According to HSE, Ti<sub>3</sub>VCrN<sub>5</sub> [R3m] (biaxial ε<sub>∥</sub> = +2%, (0001) plane) has a theoretical bandgap of 0.00 eV.
According to r²SCAN, Mo2B [I4/mcm] (on the lattice of Mn2B) has an avg. NN distance r<sub>NN</sub> of 2.102 Å and an average distance from the Mo site to its 15 nearest neighbors of 2.448 Å.
As measured, unstrained PdTe (NiAs type, P63/mmc) has a band gap of 0 eV (a metal, no gap). At the GGA-PBEsol level, kotulskite (palladium monotelluride) [P6<sub>3</sub>/mmc] (+3.38% shear, axes [0001] and [1-100]) shows a theoretical bandgap of 0.00 eV.
As measured, GeTe (Fm-3m) has a volume of 27.27 Å³/atom (diffraction). According to r²SCAN+rVV10, GeTe [P63/mmc] has a V/N of 26.8 A^3/atom.
As measured, Cs2UO2Cl4 (C2/m) has a = 11.829, b = 7.648, c = 5.781 Å (single crystal, 100 K, single-crystal X-ray diffraction, on the paper's own axes). At the r²SCAN level, Cs<sub>2</sub>UO<sub>2</sub>Cl<sub>4</sub> (cesium uranyl chloride) [C2/m] (biaxial ε<sub>∥</sub> = +3%, (010) plane) shows a unit cell dimension a of 12.37 Å, a lattice constant b of 7.550 Å, a c of 6.055 Å, a calculated density of 4.056 g/cm^3, an avg. NN distance r<sub>NN</sub> of 2.548 Å and a shortest center-to-vertex distance in the Cs coordination polyhedron of 3.430 Å.
At the PET-OMat-S (machine-learned potential) level, NbIrNiAl [P4<sub>2</sub>/mmc] shows a V/N of 14.6 A^3/atom.
According to r²SCAN, Nb<sub>2</sub>WIrO<sub>8</sub> [Imm2] has an average DOS within approximately ±0.4 eV of the Fermi level of 0.394 states/eV per atom.
At the r²SCAN level, MoZn6 [Fm-3m] shows a bulk modulus K of 107 GPa.
According to PET-OMat-S (machine-learned potential), W<sub>2</sub>Hf<sub>2</sub>C<sub>3</sub> [C2/m] has a V/N of 12.8 A^3/atom.
At the GGA-PBEsol level, GeAs2O7 [P63/m] (remark: doubtful) shows a harmonic mean of the directional hole effective masses of 2.712 m₀.
In experiments on unstrained Co2FeSi (Fm-3m), the saturation moment per atom is 1.468 μB. According to MGGAC, Co<sub>2</sub>FeSi [Fm-3m] (uniaxially strained by +3% along [111]) has a net spin moment of 1.50 Bohr magnetons per atom.
According to PET-OMat-S (machine-learned potential), Cs<sub>2</sub>NiIClBr<sub>2</sub> [Pm] has a lowest optical-branch frequency at the BZ center (negative for an imaginary mode) of 40.04 cm-1.